Sr2B5O9Cl (Pnn2): theory against experiment

Volume. In the lab it is 12.31 Å³/atom (diffraction). Calculations give 12.36 Å³/atom with r2SCAN meta-GGA.